hexagonal perovskite BaVS3 by r2SCAN -> volume 22 Å³/atom; vs measured: volume = 21.97 Å³/atom (diffraction)
CdHgTe2 (R3m, No. 160), +3% axial strain in the [0001] direction by PBEsol -> volume 35 Å³/atom
Al3NAs2 (I-4m2, No. 119) by LDA -> volume 17 Å³/atom
W8SiCN6 (Fmm2, No. 42), -1% axial strain in the [100] direction by PBEsol -> volume 11 Å³/atom
face-centered cubic Mg by PBEsol+D3(BJ) (remark: doubtful) -> mean Fermi velocity 10.85 10⁵ m/s
Bi6SSe4Te4, nanosheet by PBEsol0 -> calculated smallest direct gap 2.209 eV
SC16 GaAs, +3% biaxial (111) strain at constant perpendicular cell length by MACE-MPA-0+D3(BJ) (machine-learned potential) -> energy relative to the unstrained cell 16.57 meV/atom, mean in-plane stress, positive in tension 3.914 GPa
SmPrV4Ge4 (P4/mmm, No. 123) by PBE -> volume 18 Å³/atom